Calculations on trigonal Se3TeTiW (No. 156) (-3% biaxial strain in the (0001) plane) with optB88-vdW yield a DOS near EF (about ±0.4 eV) of 0.457 states/eV per atom. With r2SCAN+D3(BJ)-ATM, we obtain for trigonal Ba2F6Zn (No. 164) (remark: without LO-TO splitting) a highest Γ-point phonon frequency of 457 cm⁻¹. Calculations on cubic ordered Mg0.75Cd0.25S (No. 215) (-0.75% uniaxial strain along [001]) with DFT-HSE06 yield a calculated direct band gap of 3.742 eV. Calculations on trigonal GeLu3S2 (No. 164) with DFT-HSE06 yield a calculated E_gap of 0.00 eV. Calculations on monoclinic AgAl3Zn2 (No. 10) with PET-OMAD-S (machine-learned potential) (remark: doubtful) yield a highest zone-center phonon frequency of the computed cell of 301.4 cm⁻¹. With DFT-PBEsol, we obtain for Z-phase CrNTa (remark: without LO-TO splitting) a highest Γ-point phonon frequency of 591 cm⁻¹. With DFT-HSE06, we obtain for monoclinic C2CaN2Se2 (No. 15) (+1.2% uniaxial strain along [010]) a calculated direct band gap of 4.158 eV. With DFT-r2SCAN, we obtain for orthorhombic ordered Mg0.875Cd0.125O (No. 47) a calculated E_gap of 3.71 eV. Calculations on Pt2Zn2Sn (P-3m1) with DFT-PBEsol yield a lowest zone-centre optic mode frequency (negative when imaginary) of 86.14 cm⁻¹, a phonon-limited in-plane resistivity ρab at 300 K of 12.92 uOhm cm, a phonon-limited resistivity along the c axis at 300 K of 22.86 uOhm cm, an electron-phonon coupling parameter of 0.572 and a conduction-electron mean free path at 300 K of 7.037 nm. Calculations on tetragonal O (No. 136) with mTASK yield a magnetization M of 1.00 μB per atom. Calculations on LuScAu2O6 (P2/m) with DFT-PBEsol yield a lowest zone-centre optic mode frequency (negative when imaginary) of 45.54 cm⁻¹. With DFT-r2SCAN, we obtain for brownmillerite Ba2In2O5 (+2% biaxial strain in the (001) plane) a calculated direct band gap of 1.260 eV. When Ba2In2O5 (Ima2) is measured, the optical gap is 2.94 eV (at an unstated temperature, by diffuse reflectance spectroscopy, on a polycrystal).